First-principles data

KAgC<sub>2</sub> in P4/mmm by RPA@r²SCAN → E<sub>form</sub> 0.29 eV/atom
Zr<sub>4</sub>Fe<sub>2</sub>Pd<sub>2</sub>Bi<sub>3</sub>Sb in C2 by DFT (PBEsol) → E<sub>form</sub> -0.55 eV/atom
TaRu in Pnma by DFT (PBEsol) → E<sub>form</sub> -0.23 eV/atom
Zn<sub>9</sub>Al<sub>2</sub>Ga in P-1 by PET-OMat-S (machine-learned potential) → E<sub>form</sub> 0.02 eV/atom
tin sesquisulfide in C2/m by rVV10 → E<sub>form</sub> -0.48 eV/atom; vs measured: Sn2S3 (Pnma): formation enthalpy = -263.59 kJ/mol (298 K)
TiAgCl<sub>6</sub> in P-1 by mBEEF (remark: doubtful: it includes the strain energy of another functional's geometry) → E<sub>form</sub> -1.23 eV/atom
ordered Mg<sub>0.25</sub>Zn<sub>0.75</sub>Se in P-43m by PET-MAD-S 1.6 (machine-learned potential) → E<sub>form</sub> -1.01 eV/atom
ordered Cd<sub>0.4</sub>Zn<sub>0.6</sub>S in Imm2 by DFT (r2SCAN) → E<sub>form</sub> -0.92 eV/atom
NaAlSnTe<sub>4</sub> in I-4 by DFT (r2SCAN) → E<sub>form</sub> -0.55 eV/atom
SbAs<sub>3</sub>S<sub>2</sub>Se<sub>4</sub> in Cm by HSE06+D3(BJ) → E<sub>form</sub> -0.17 eV/atom
AuIn<sub>2</sub> in I4/mcm by PET-OMat-S (machine-learned potential) (remark: doubtful: it relaxed to a cell whose proportions differ from the given one's by over 8%) → E<sub>form</sub> -0.17 eV/atom; vs measured: AuIn2 (Fm-3m): formation enthalpy = -18 kcal/mol (298.15 K)
LaIr3Rh2 in P6/mmm by r²SCAN+rVV10 → E<sub>form</sub> -0.37 eV/atom
potassium tantalate in Cmmm by DFT (r2SCAN) → E<sub>form</sub> -2.91 eV/atom; vs measured: KTaO3 (perovskite, Pm-3m): formation enthalpy = -1408 kJ/mol (powder, calorimetry)
NaGeAs in R3m by SCAN → E<sub>form</sub> -0.35 eV/atom
LuNi<sub>2</sub>P<sub>2</sub> in P-3m1 by SCAN+rVV10 → E<sub>form</sub> -0.98 eV/atom
Zr<sub>2</sub>RuZn in P4/mmm by revTPSS (remark: doubtful: it includes the strain energy of another functional's geometry) → E<sub>form</sub> -0.45 eV/atom